Calculated properties

crystal; space group; method; result; experiment
Ca2AuSb; Fm-3m; HSE06 with spin-orbit coupling; "band gap with spin-orbit coupling in HSE06 0.07 eV; spin splitting at the valence edge in HSE06 0.000 meV; Rashba coefficient of the valence edge in HSE06 0.00 eV Å; spin splitting at the conduction edge in HSE06 0.000 meV; Rashba coefficient of the conduction edge in HSE06 0.00 eV Å; valley splitting of the valence edge in HSE06 0.000 meV"; -
Li2CuN; P-3m1; HSE06 with spin-orbit coupling; "band gap with spin-orbit coupling in HSE06 0.39 eV; spin splitting at the valence edge in HSE06 0.000 meV; Rashba coefficient of the valence edge in HSE06 0.00 eV Å; spin splitting at the conduction edge in HSE06 0.000 meV; Rashba coefficient of the conduction edge in HSE06 0.00 eV Å; valley splitting of the valence edge in HSE06 0.000 meV"; -
CsCdBr3 (caesium cadmium bromide); Pnma; HSE06 with spin-orbit coupling; "band gap with spin-orbit coupling in HSE06 4.22 eV; spin splitting at the valence edge in HSE06 0.000 meV; Rashba coefficient of the valence edge in HSE06 0.00 eV Å; spin splitting at the conduction edge in HSE06 0.000 meV; Rashba coefficient of the conduction edge in HSE06 0.00 eV Å; valley splitting of the valence edge in HSE06 0.000 meV"; CsCdBr3 (P63/mmc): optical gap = 4.1 eV (experimental value quoted from earlier work)
SnBr2; Pnma; HSE06 with spin-orbit coupling; "band gap with spin-orbit coupling in HSE06 3.06 eV; spin splitting at the valence edge in HSE06 0.000 meV; Rashba coefficient of the valence edge in HSE06 0.00 eV Å; spin splitting at the conduction edge in HSE06 0.000 meV; Rashba coefficient of the conduction edge in HSE06 0.00 eV Å; valley splitting of the valence edge in HSE06 0.000 meV"; band gap = 3.4 eV
zinc-blende CdTe; F-43m; HSE06 with spin-orbit coupling; "band gap with spin-orbit coupling in HSE06 1.28 eV; split-off energy of the valence edge in HSE06 0.945 eV; spin splitting at the valence edge in HSE06 0.000 meV; spin splitting at the conduction edge in HSE06 0.000 meV; Rashba coefficient of the conduction edge in HSE06 0.00 eV Å; valley splitting of the valence edge in HSE06 0.000 meV"; band gap = 1.5 eV (sphalerite, at Γ)
Tl2MgSnTe4; I-42m; HSE06 with spin-orbit coupling; "band gap with spin-orbit coupling in HSE06 0.79 eV; spin splitting at the valence edge in HSE06 0.000 meV; Rashba coefficient of the valence edge in HSE06 0.04 eV Å; spin splitting at the conduction edge in HSE06 3 meV; valley splitting of the valence edge in HSE06 0.000 meV; excess of the least direct gap over the band gap with spin-orbit coupling in HSE06 0.02 eV"; -
CsPbI3; R-3; HSE06 with spin-orbit coupling; "band gap with spin-orbit coupling in HSE06 2.92 eV; spin splitting at the valence edge in HSE06 0.000 meV; Rashba coefficient of the valence edge in HSE06 0.00 eV Å; spin splitting at the conduction edge in HSE06 0.000 meV; Rashba coefficient of the conduction edge in HSE06 0.00 eV Å; valley splitting of the valence edge in HSE06 0.000 meV"; -
Cs2AgRhCl6; Fm-3m; HSE06 with spin-orbit coupling; "band gap with spin-orbit coupling in HSE06 2.20 eV; spin splitting at the valence edge in HSE06 0.000 meV; Rashba coefficient of the valence edge in HSE06 0.00 eV Å; spin splitting at the conduction edge in HSE06 0.000 meV; Rashba coefficient of the conduction edge in HSE06 0.00 eV Å; valley splitting of the valence edge in HSE06 0.000 meV"; -
NaPbIF2; I4mm; HSE06 with spin-orbit coupling; "band gap with spin-orbit coupling in HSE06 3.28 eV; spin splitting at the valence edge in HSE06 46 meV; spin splitting at the conduction edge in HSE06 7 meV; Rashba coefficient of the conduction edge in HSE06 0.30 eV Å; share of the conduction edge's spins on one axis in HSE06 50 %; overall share of the conduction edge's spins on one axis in HSE06 50 %"; -
half-Heusler LiMgBi; F-43m; HSE06 with spin-orbit coupling; "band gap with spin-orbit coupling in HSE06 0.53 eV; split-off energy of the valence edge in HSE06 2.276 eV; spin splitting at the valence edge in HSE06 0.000 meV; spin splitting at the conduction edge in HSE06 0.000 meV; Rashba coefficient of the conduction edge in HSE06 0.00 eV Å; valley splitting of the valence edge in HSE06 0.000 meV"; band gap = 0.4 eV (antifluorite type)
MgAl2Te4; I-4; HSE06 with spin-orbit coupling; "band gap with spin-orbit coupling in HSE06 2.65 eV; spin splitting at the valence edge in HSE06 17 meV; Rashba coefficient of the valence edge in HSE06 0.06 eV Å; spin splitting at the conduction edge in HSE06 0.000 meV; valley splitting of the valence edge in HSE06 0.000 meV; excess of the least direct gap over the band gap with spin-orbit coupling in HSE06 0.01 eV"; -
alpha-germanium monoselenide; -; HSE06 with spin-orbit coupling; "band gap with spin-orbit coupling in HSE06 1.34 eV; spin splitting at the valence edge in HSE06 0.000 meV; Rashba coefficient of the valence edge in HSE06 0.00 eV Å; spin splitting at the conduction edge in HSE06 0.000 meV; Rashba coefficient of the conduction edge in HSE06 0.00 eV Å; valley splitting of the valence edge in HSE06 0.000 meV"; band gap = 1.08 eV (powder, optical reflectance)
CsNaMoO4; Cc; HSE06 with spin-orbit coupling; "band gap with spin-orbit coupling in HSE06 6.35 eV; spin splitting at the valence edge in HSE06 0.000 meV; Rashba coefficient of the valence edge in HSE06 0.01 eV Å; spin splitting at the conduction edge in HSE06 1 meV; Rashba coefficient of the conduction edge in HSE06 0.01 eV Å; valley splitting of the valence edge in HSE06 0.000 meV"; -
Sb2Te2Se; P-3m1; HSE06 with spin-orbit coupling; "band gap with spin-orbit coupling in HSE06 0.17 eV; spin splitting at the valence edge in HSE06 0.000 meV; Rashba coefficient of the valence edge in HSE06 0.00 eV Å; spin splitting at the conduction edge in HSE06 0.000 meV; Rashba coefficient of the conduction edge in HSE06 0.00 eV Å; valley splitting of the valence edge in HSE06 0.000 meV"; Sb2Te2Se (alloy, R-3m): band gap = 0.42 eV (98 K, FTIR)